Experimentally, Y5Sn3 (P63/mcm) has a volume of 28.03 Å³/atom (diffraction). Y5Sn3 (P63/mcm) was studied in B3LYP, where its volume equals 29 Å³ per atom.

Experimentally, TiRh (P4/mmm) has a volume of 14.95 Å³/atom (diffraction). Within DFT (PBE), tetragonal TiRh is found to have a volume of 15 Å³ per atom.

ScAu2 (I4/mmm, tetragonal) was studied in DFT (PBEsol), where its volume equals 18 Å³ per atom.

Measurements on Hg7InS6Cl5 (P-1) find a volume of 25.02 Å³/atom (293 K, diffraction). Within DFT (PBE), Hg7InS6Cl5 (P-1, triclinic) is found to have a volume of 28 Å³ per atom.

As measured, Sr2RuO4 (I4/mmm) has a volume of 13.75 Å³/atom (diffraction). Within DFT (r2SCAN), layered perovskite Sr2RuO4 (I4/mmm) is found to have a volume of 14 Å³ per atom.

When Cr5B3 (I4/mcm) is measured, the volume is 9.91 Å³/atom (diffraction). Within HSEsol, Cr5B3 (I4/mcm, tetragonal) is found to have a volume of 9 Å³ per atom.

rock-salt SrTe (Fm-3m) was studied in B3LYP, where its volume equals 39 Å³ per atom.

In experiments on Sm (R-3m), the volume is 33.12 Å³/atom (diffraction). α-Sm (R-3m) was studied in DFT (PBE), where its volume equals 34 Å³ per atom.

In experiments on TlBiS2 (R-3m), the volume is 26.59 Å³/atom (295 K, diffraction). Within revPBE, TlBiS2 (R-3m) is found to have a volume of 29 Å³ per atom.

As measured, ZnWO4 (P2/c) has a volume of 11.03 Å³/atom (diffraction). ZnWO4 (P2/c) was studied in revPBE, where its volume equals 12 Å³ per atom.

In experiments on Cr (Im-3m), the volume is 11.99 Å³/atom (diffraction). Within revPBE, alpha-Cr is found to have a volume of 12 Å³ per atom.

Experiment gives V3Si (Pm-3n) a volume of 13.30 Å³/atom (diffraction). A15 V3Si (Pm-3n, cubic) was studied in DFT (PBE), where its volume equals 13 Å³ per atom.

In experiments on Ag2Te (P21/c), the volume is 22.56 Å³/atom (297 K, diffraction). beta-Ag2Te (P21/c) was studied in B3LYP, where its volume equals 31 Å³ per atom.

Experiment gives CsDyCdSe3 (Cmcm) a volume of 31.00 Å³/atom (153 K, diffraction). Within r2SCAN0, CsDyCdSe3 (Cmcm) is found to have a volume of 32 Å³ per atom.

Measurements on Cs2Hg3I8 (Cm) find a volume of 45.23 Å³/atom (294 K, diffraction). Within rVV10, Cs2Hg3I8 (Cm, monoclinic) is found to have a volume of 45 Å³ per atom.

Experimentally, CaBi2 (Cmcm) has a volume of 30.82 Å³/atom (diffraction). Within revPBE, CaBi2 (Cmcm, orthorhombic) is found to have a volume of 32 Å³ per atom.